Calculated properties

We ran DFT (r2SCAN) on hcp gold (space group P63/mmc, No. 194) (+1% uniaxial strain along [11-20]) and found that its mean atomic volume is 18 Å3/atom. In the lab, unstrained Au (P63/mmc) shows a volume of 17.77 Å³/atom (diffraction).
When CuAu (space group Pmma) is calculated with N12 (remark: without LO-TO splitting), the top zone-centre optical mode is 193 cm-1.
When trigonal HfSn2O6 (space group P-31m, No. 162) is calculated with DFT (PBEsol), the lowest zone-center optical phonon frequency (negative if imaginary) is 97.99 cm-1, the average high-frequency dielectric constant is 4.673 and the static refractive index n(0) averaged over directions is 2.162.
When cubic barium zinc tungstate (space group Fm-3m, No. 225) is calculated with PET-OMAD-S (machine-learned potential), the lowest zone-center optical phonon frequency (negative if imaginary) is 103.9 cm-1.
We ran DFT (PBEsol) on monoclinic Li3CrMo2O6 (space group C2/m, No. 12) (remark: not the ground state) and found that its density of states within about 0.4 eV of the Fermi energy is 0.213 states/eV per atom, its spin polarisation near the Fermi level is -18.20 % and its max. atomic spin moment ms is 1.733 μB.
We ran DFT (r2SCAN) on monoclinic LuCuSnS3 (space group P21/m, No. 11) and found that its lowest zone-center optical phonon frequency (negative if imaginary) is 45.49 cm-1, its average high-frequency dielectric constant is 8.462 and its static refractive index n(0) averaged over directions is 2.909.
When tetragonal Pd5CdP (space group P4/mmm, No. 123) is calculated with optB88-vdW, the formation energy per atom is -0.4 eV per atom.
When tetragonal CaZn2In (space group P4/mmm, No. 123) is calculated with AM05, the calculated electronic band gap is 0.0 eV.
We ran DFT (PBEsol) on cubic Zn2Si (space group Fm-3m, No. 225) (+1% biaxial strain in the (001) plane) and found that its density of states within about 0.2 eV of the Fermi energy is 0.218 states/eV per atom, its mean Fermi speed is 10.04 10⁵ m/s, its E_strained − E_unstrained is 1.123 meV/atom and its average in-plane stress (tensile positive) is 1.050 GPa.
We ran r²SCAN+D3(BJ) on trigonal Zn2Al2Se3Te2 (space group P-3m1, No. 164) and found that its lowest zone-center optical phonon frequency (negative if imaginary) is -88.63 cm-1.
When HfMoSn (space group I4/mmm) (on the lattice of HfNbSn) is calculated with PET-MAD-S 1.6 (machine-learned potential), the lowest zone-center optical phonon frequency (negative if imaginary) is -118.2 cm-1.
When cubic Ti6ZnSi (space group Pm-3, No. 200) is calculated with BEEF-vdW, the formation energy per atom is -0.3 eV per atom.
We ran DFT (PBEsol) on rhombohedral NaCO3 (space group R-3c, No. 167) and found that its mean atomic volume is 13 Å3/atom.
When monoclinic ZrTiF4 (space group Pm, No. 6) is calculated with r²SCAN+D3(BJ), the frequency of the highest optical mode at Γ in the computed cell is 518.2 cm-1 and the TiF2–ZrF2 mixing energy (R3m endmembers as reference) is 19.07 meV/atom.
We ran r²SCAN+rVV10 on MgHf2Au3 (space group P4/mmm) and found that its density of states within about 0.2 eV of the Fermi energy is 0.722 states/eV per atom.
When monoclinic Ag2CdThTe4 (space group P2/m, No. 10) is calculated with DFT (r2SCAN), the density ρ is 7.514 g cm⁻³, the mean nearest-neighbour distance is 2.934 Å, the a is 7.333 Å, the unit cell dimension b is 4.449 Å, the cell length c is 7.629 Å and the ∠(a, c) of the conventional cell is 108.1 degrees.
When orthorhombic Cd2HgSeS2 (space group Imm2, No. 44) is calculated with DFT (PBEsol) (remark: doubtful: it relaxed to a cell whose proportions differ from the given one's by over 8%), the frequency of the highest optical mode at Γ in the computed cell is 277.8 cm-1.
When hexagonal HfScB4 (space group P6/mmm, No. 191) is calculated with DFT (PBEsol), the calculated electronic band gap is 0.0 eV.
We ran HISS on monoclinic VF2Cl2 (space group P2/c, No. 13) (at 4.5 GPa) and found that its max. atomic spin moment ms is 0.885 μB.
When cubic Na2RuBr6 (space group Fm-3m, No. 225) is calculated with DFT (LDA) (remark: doubtful: it includes the strain energy of another functional's geometry), the formation energy per atom is -1.0 eV per atom.
We ran PET-OMAD-S (machine-learned potential) on Zr2MoC2N (space group P-3m1) and found that its formation energy per atom is -1.0 eV per atom.
We ran DFT (LDA) on orthorhombic In5GaP4Sb2 (space group C222, No. 21) and found that its mean atomic volume is 27 Å3/atom.
We ran DFT (r2SCAN) on tetragonal Nb2WAl (space group P4/mmm, No. 123) and found that its density of states within about 0.4 eV of the Fermi energy is 0.658 states/eV per atom and its frequency of the highest optical mode at Γ in the computed cell is 327.0 cm-1.
When monoclinic Cs3K3Br2ClI3 (space group Cm, No. 8) is calculated with DFT (r2SCAN) (remark: doubtful), the hole eff. mass (directional harmonic avg.) is 1.669 m₀.